With DFT (r2SCAN), we obtain for O6SnSr2Zr (Fm-3m, #225) a density of 5.767 g/cm³, a mean distance to the nearest neighbour of 2.215 Å, a lattice constant a of 8.214 Å and a mean distance from the Zr site to its 6 nearest neighbours of 2.067 Å. With DFT (LDA), we obtain for YScIn2N4 (C2) (remark: doubtful: it includes the strain energy of another functional's geometry) an energy relative to the Pmm2 order with 46% unlike pairs of 12.50 meV/atom. Calculations on Ga3AlP2As2 (Cm) (+1.5% uniaxial strain along [001]) with DFT-PBE (remark: without LO-TO splitting) yield a top optical phonon of 414 cm-1. Experiment gives unstrained NiTe2 (hexagonal, P-3m1) a density of 7.575 g/cm³ (300 K). Experiment gives unstrained NiTe2 (melonite, cadmium iodide type, P-3m1) a = 3.869, c = 5.308 Å. With PBE+D3(BJ), we obtain for 1T-nickel ditelluride (P-3m1, #164) (under biaxial strain of +1% in the (0001) plane) a lattice constant a of 3.878 Å, a lattice constant c of 5.054 Å, a density of 7.919 g/cm³, a mean distance to the nearest neighbour of 2.586 Å, a shortest distance from Te to its first shell of neighbours of 2.586 Å and a longest distance from Te to its first shell of neighbours of 2.586 Å. With DFT-PBEsol, we obtain for BiGaPAs (Pmm2) (on the lattice of LuGaPAs) a mean distance to the nearest neighbour of 2.447 Å and a mean distance from the Bi site to its 4 nearest neighbours of 2.745 Å. Calculations on Hf2S3Se (P3m1, #156) with PBE+D3(BJ) yield a hole mass (harmonic mean over directions) of 0.298 m_e. In the lab, AgBr (bromirite, Fm-3m) shows a static permittivity of 12.4. Calculations on wurtzite AgBr (P63mc) with DFT (r2SCAN) yield a static permittivity of 6.3. With rev-vdW-DF2, we obtain for CoFeSeTe (Pmm2, #25) (under biaxial strain of -1.5% in the (001) plane) a density of states within about 0.2 eV of the Fermi level of 0.614 states/eV per atom, a mean Fermi velocity of 2.982 10⁵ m/s, an energy relative to the unstrained cell of 4.374 meV/atom and a mean in-plane stress, positive in tension of -2.227 GPa. Calculations on MoO6W (I4/mmm, #139) (under biaxial strain of +0.75% in the (100) plane) with DFT-PBEsol yield a volume of 13.8 Å³/atom. With DFT (LDA), we obtain for CNa6S (P-6m2, #187) a volume of 19.8 Å³/atom. With DFT-PBEsol, we obtain for PbCdSSe (R3m) a hole mass (harmonic mean over directions) of 0.535 m_e. With DFT-PBE, we obtain for MgZnTe2 (R3m) (remark: without LO-TO splitting) a top optical phonon of 253 cm-1. As measured, unstrained As3Cd2I (C2/c) has a volume of 26.35 Å³/atom (diffraction). Calculations on As3Cd2I (C2/c, #15) (under biaxial strain of +4.5% in the (001) plane) with DFT-PBEsol yield a volume of 27.7 Å³/atom. In the lab, Sb2Se3 (Pnma) shows a volume of 26.92 Å³/atom (diffraction). Calculations on rhombohedral antimony selenide with PBE+D3(BJ) yield a volume of 26.3 Å³/atom. With Stillinger-Weber (force field), we obtain for Cd2Te3Zn (I-4m2, #119) (under biaxial strain of -3% in the (001) plane) a volume of 31.1 Å³/atom. Calculations on β-tin nitride (P63/m, #176) with PET-OMAD-S (machine-learned potential) yield an elastic constant C11 of 152.4 GPa, an elastic constant C12 of 108.2 GPa, an elastic constant C13 of 68.73 GPa, an elastic constant C33 of 238.1 GPa and an elastic constant C44 of -7.91 GPa. In experiments on Se (P3221), a = 4.364, c = 4.959 Å (trigonal (A8)). Calculations on trigonal Se (P3221) with r²SCAN+D3(BJ) (remark: doubtful) yield a lattice constant a of 4.316 Å. Measurements on unstrained OsSi (P213) find a volume of 13.22 Å³/atom (diffraction). Calculations on FeSi-type osmium monosilicide (P213, #198) (under biaxial strain of -1% in the (111) plane) with MACE-MPA-0 (machine-learned potential) yield a volume of 13.2 Å³/atom. Calculations on Ge3N8Si3 (Pm, #6) ([001] axis strained uniaxially by -0.5%) with DFT-PBEsol yield a lattice constant a of 7.859 Å, a lattice constant b of 3.008 Å, a lattice constant c of 7.819 Å, a density of 4.270 g/cm³, a mean distance to the nearest neighbour of 1.768 Å and a shortest distance from Ge to its first shell of neighbours of 1.818 Å. With PET-MAD-S 1.6 (machine-learned potential), we obtain for CSi7 (P-43m, #215) a volume of 17.2 Å³/atom. Measurements on MgO (Fm-3m) find a band gap of 7.8 eV (rock-salt, approximate). Calculations on magnesium oxide (MgO) (Fm-3m, #225) with GW (G0W0 from PBE) yield a theoretical smallest direct gap of 7.310 eV. Calculations on CN5Nb5Zr (P3m1, #156) ([11-20] axis strained uniaxially by +2%) with DFT (r2SCAN) yield a volume of 11.1 Å³/atom. Calculations on MgSn5O6 (P4mm) (+1.5% biaxial strain in the (001) plane, other dimensions held) with r²SCAN+D3(BJ) yield a theoretical smallest direct gap of 1.692 eV. Calculations on GeO6Si2 (C2, #5) (under biaxial strain of +1.2% in the (001) plane) with DFT-PBEsol yield a lattice constant a of 8.760 Å, a lattice constant b of 4.981 Å, a lattice constant c of 5.497 Å, a density of 3.113 g/cm³, a mean distance to the nearest neighbour of 1.650 Å and a shortest distance from Ge to its first shell of neighbours of 1.758 Å. With DFT-PBEsol, we obtain for AlGaSe8V2 (C2, #5) (under biaxial strain of -1.5% in the (001) plane) a lattice constant a of 7.593 Å, a lattice constant b of 10.00 Å, a lattice constant c of 7.791 Å, a density of 4.660 g/cm³, a mean distance to the nearest neighbour of 2.297 Å and a shortest distance from Se to its first shell of neighbours of 2.274 Å. With EAM (force field), we obtain for Fe2TaW (Fm-3m, #225) a lowest optical phonon at the zone centre (negative if imaginary) of 156.3 cm⁻¹. With DFT (LDA), we obtain for L12 AuCu3 (Pm-3m) (remark: without LO-TO splitting) a top optical phonon of 249 cm-1. Calculations on Ba3O7Sn2 (I4/mmm, #139) with DFT (r2SCAN) yield a bulk modulus of 125 GPa. Calculations on HfO8Ti2Zr (Pmmm, #47) (+2% biaxial strain in (001), no Poisson relaxation) with PET-OMat-S (machine-learned potential) yield an energy relative to the unstrained cell of 15.89 meV/atom and a mean in-plane stress, positive in tension of 10.21 GPa. Calculations on TlI-type tin monosulfide with r²SCAN+rVV10 yield an energy relative to the Pnma structure of 20.68 meV/atom. Calculations on AlIn2N4Y (Pmm2, #25) with MACE-MPA-0 (machine-learned potential) (remark: without LO-TO splitting) yield a top optical phonon of 574 cm-1. With PET-OMat-S (machine-learned potential), we obtain for Ni4GeSi3 (Pm) a bulk modulus of 156 GPa.